| crystal | symmetry | theory | remark | result | measured |
|---|---|---|---|---|---|
| PdMn | #221 | DFT (PBE) | - | formation energy -0.29 eV/atom | - |
| CuBaSF | #129 | r2SCANh | - | calculated band gap 2.60 eV | band gap = 3.2 eV (optical measurement) |
| orthorhombic CsPbBr3 | Pnma | rVV10 | it relaxed far from the starting structure | calculated least direct gap 2.05 eV | - |
| Sr3Ga3TaSi2O14 | P321 | PBE+D3 | - | lattice constant a 8.331 Å; lattice constant c 5.096 Å | a = 8.293, c = 5.078 Å (diffraction) |
| Li2Mo2O5(SeO3)2 | Pmn21 | PBE+D3 | - | volume 13.1 Å³/atom | - |
| columbite-type Nb2CaO6 | - | HSE06 hybrid DFT | - | lattice constant a 14.981 Å; lattice constant b 5.826 Å; lattice constant c 5.196 Å | a = 14.981, b = 5.749, c = 5.224 Å (powder, X-ray diffraction, on the paper's own axes) |
| Hg3Cs2I8 | #8 | PBE0 | it relaxed far from the starting structure | lattice constant a 7.606 Å; lattice constant b 22.523 Å; lattice constant c 8.253 Å; cell angle β 109.17 degrees | - |
| Ti3GeC2 | P63/mmc | HSE06+D3 | - | elastic constant C33 410 GPa; elastic constant C44 176 GPa; elastic constant C66 160 GPa | - |
| beryllonite (BeNaPO4) | - | r2SCAN0 | - | static dielectric constant 6.2 | - |
| haydeeite (Cu3MgO6H6Cl2) | - | revPBE+D3 | - | lattice constant a 6.254 Å; lattice constant c 5.663 Å | a = 6.273, c = 5.747 Å (293 K, diffraction) |
| ZnGdCsTe3 | #63 | r2SCAN+D4 | - | spin moment of Gd 7.02 μB | - |
| Cs3Sb2Br9 | P-3m1 | r2SCANh | - | calculated band gap 2.58 eV | optical gap = 2.31 eV (layered vacancy-ordered perovskite, powder, UV-vis reflectance) |
| Nb2Cs3AsSe11 | #9 | r2SCAN+D4 | - | lattice constant a 15.359 Å; lattice constant b 13.923 Å; lattice constant c 10.282 Å; cell angle β 98.14 degrees | - |
| K3Cr2P3S12 | P21/c | BLYP | it relaxed far from the starting structure | volume 31.6 Å³/atom | volume = 25.68 Å³/atom (diffraction) |
| α-GaTe | - | BLYP | it relaxed far from the starting structure | formation energy -0.45 eV/atom | formation enthalpy = -78.8 kJ/mol (298 K, calorimetry) |
| ilmenite NiTiO3 | R-3 | BLYP | - | calculated least direct gap 1.31 eV | - |